First-principles data

Within r²SCAN, SnInNaTe4 (I-4) is found to have a volume per atom of 39 A^3/atom. Within r²SCAN+rVV10, Th2BiN2 (I4/mmm) is found to have a volume per atom of 23 A^3/atom. In the lab, Th2BiN2 (I4/mmm) shows a volume of 22.62 Å³/atom (diffraction). Within r²SCAN+rVV10, NiTiK2H6 (P-3m1) is found to have a volume per atom of 14 A^3/atom. Within r²SCAN, Zr2LaKO6 (Cm) is found to have a volume per atom of 14 A^3/atom. Bi5Ba6Sb4 (Immm) was studied in r²SCAN+rVV10, where its volume per atom equals 37 A^3/atom. Within HSE, Ga4As2Se3 (Imm2) is found to have a volume per atom of 25 A^3/atom. Within r²SCAN+rVV10, Nb2CuLiO6 (R3) is found to have a volume per atom of 11 A^3/atom. CdMgS2 (I-42d) was studied in HSE06+D3, where its volume per atom equals 23 A^3/atom.